When SnB₂TiS₆ (space group No. 148) is calculated with HSE06 hybrid DFT, the calculated band gap is 1.02 eV. We ran PET-OMat-S (machine-learned potential) on IrRbSe₂ (space group No. 160) and found that its stiffness matrix element C44 is 22.61 GPa, its Poisson's ratio (Voigt–Reuss–Hill average) is 0.266, its aggregate compressional wave velocity VP is 3.579 km/s, its polycrystalline shear wave velocity is 2.022 km/s and its Debye temperature (elastic) is 229.3 K. We ran B3PW91 on ordered Hf₀.₅Zr₀.₅O₂ (space group No. 65) and found that its calculated band gap is 5.55 eV. When Si₆C₃Sn₂Ge (space group No. 42) is calculated with HSE06 hybrid DFT, the mean atomic volume is 17.7 Å³ per atom. When ordered Ti₀.₇₅Zr₀.₂₅Ru (space group No. 47) is calculated with HSE06 hybrid DFT, the ΔHf is -0.94 eV/atom. When Co2NiGe2 (space group R3m) is calculated with AM05, the near-Fermi-level density of states (DOS, window half-width ≈ 0.2 eV) is 0.505 states/eV per atom. When HgCdTe2 (space group Cm) is calculated with Stillinger-Weber (force field), the lowest zone-center optical phonon frequency (negative if imaginary) is 42.72 cm-1. We ran r²SCAN+D3(BJ) on Sb4O2S2TeSe (space group Cm) and found that its mean atomic volume is 23.9 Å³ per atom. We ran r²SCAN+rVV10 on V5Ga (space group Cmmm) (on the lattice of V5Si) and found that its near-Fermi-level density of states (DOS, window half-width ≈ 0.2 eV) is 1.006 states/eV per atom. We ran DFT (PBEsol) on NiBa₂N₂ (space group No. 69) (remark: doubtful: it relaxed to a cell whose proportions differ from the given one's by over 8%) and found that its calculated band gap is 0.08 eV. We ran r2SCAN meta-GGA on rhombohedral barium bismuthate (space group No. 148) (+2.25% (112̄0) biaxial strain, out-of-plane dimension fixed) (remark: doubtful: the cells may differ in a second way, such as a distortion that only some of them made, so their differences needn't come from the stated change; without LO-TO splitting) and found that its highest-frequency Γ mode without LO–TO splitting is 485 cm-1. Experimentally, unstrained BaBiO3 (monoclinic distorted perovskite, C2/m) has a highest zone-centre phonon of 570 cm⁻¹ (Raman scattering). When lithium indium oxide (space group No. 122) is calculated with r²SCAN+D3(BJ) (remark: without LO-TO splitting), the highest-frequency Γ mode without LO–TO splitting is 618 cm-1. When Sc₃N₂ (space group No. 164) (+1.5% (0001) biaxial strain) is calculated with DFT (PBEsol), the lowest zone-center optical phonon frequency (negative if imaginary) is 150.8 cm-1. We ran DFT (PBEsol) on wurtz-kesterite copper zinc silicon sulfide (-1.2% (100) biaxial strain) (remark: without LO-TO splitting) and found that its highest-frequency Γ mode without LO–TO splitting is 513 cm-1. When Y₃SeP₂ (space group No. 71) is calculated with DFT (PBEsol), the near-Fermi-level density of states (DOS, window half-width ≈ 0.2 eV) is 0.250 states/eV per atom, the Hill-averaged shear modulus GH is 60.82 GPa, the Hill-averaged Young's modulus is 149.2 GPa, the Poisson's ratio (Voigt–Reuss–Hill average) is 0.227, the aggregate compressional wave velocity VP is 5.837 km/s and the polycrystalline shear wave velocity is 3.470 km/s. When m-hafnium dioxide is calculated with r2SCAN meta-GGA, the d_min(Hf–first shell) is 2.034 angstrom and the longest Hf–X distance (X = first-shell neighbor) is 2.237 angstrom.